Computed values

MGGAC gives SrZnAsH [P3m1] an effective mass of electrons of 0.52 m_e.
r2SCAN+D3(BJ) predicts that CH5NO2 [Pc] (at 2 GPa) has a maximum first-shell C–neighbour separation r_max of 1.106 Å and a relative change in volume ΔV/V_0 of -9.013 %.
DFT-PBEsol predicts that Zr2GeN [P63/mmc] has a resistivity ρ at 300 K of 19 μΩ cm.
hybrid DFT (HSE06) gives CoPtSi2 [Pmn21] a calculated band-gap energy of 0.0 eV.
r2SCAN-L gives Ga2Se2Te [I41md] (+0.5% uniaxial strain along [001]) a calculated minimum vertical band gap of 2.026 eV.
DFT (r2SCAN) gives Sr2SnO2SeS [Cm] (-1% biaxial strain in the (100) plane) a cell volume per atom of 21 Å³/atom.
DFT (LDA) gives ordered Sn0.25Si0.75 [Cm] (+1.5% biaxial strain in the (001) plane) a calculated minimum vertical band gap of 0.502 eV.
MACE-MPA-0+D3(BJ) (machine-learned potential) predicts that BeCd2O3 [Imm2] (remark: without LO-TO splitting) has a highest optical phonon frequency at Γ of 726 1/cm.
HSEsol predicts that HfPtO4 [I41md] (on the lattice of GePtO4) has a calculated minimum vertical band gap of 3.427 eV.
rigid-ion Morse (force field) gives Ruddlesden-Popper Ba2SnO4 [I4/mmm] a cell volume per atom of 16 Å³/atom. Experimentally, Ba2SnO4 (I4/mmm) has a volume of 16.17 Å³/atom (diffraction).
hybrid DFT (HSE06) gives V2Ir3 [I4/mmm] a mean density of states in a window of roughly ±0.2 eV centred on E_F of 0.912 states/eV per atom.
r2SCANh gives ordered Cs0.5K0.5BiO2 [C2] a calculated band-gap energy of 3.2 eV.
DFT (r2SCAN) gives CsVI6 [C2/m] (remark: doubtful: it relaxed to a cell whose proportions differ from the given one's by over 8%) a lowest zone-center optical phonon frequency (negative if imaginary) of 23.43 1/cm.
HISS gives MgHg6Te7 [R3m] (-0.8% uniaxial strain along [0001]) a calculated minimum vertical band gap of 0.511 eV, an E(ε) − E(0) of 0.420 meV atom⁻¹ and an applied uniaxial stress (σ > 0 for tension) of -0.483 GPa.
DFT (LDA) gives Sb2S2Se [R3m] a heat of formation of -0.3 eV atom⁻¹.
DFT (r2SCAN) predicts that ScSb [P63/mmc] (at 1 GPa) has a mean density of states in a window of roughly ±0.2 eV centred on E_F of 0.189 states/eV per atom, a mean carrier speed at the Fermi energy of 4.983 10⁵ m/s, a direction-averaged ω_p of 2.307 eV, an intraband plasma energy for polarisation parallel to the basal plane of 2.442 eV, a ħω_p,c of 2.009 eV and a directionally averaged resistivity–mean free path product of 54.36 10⁻¹⁶ Ω m².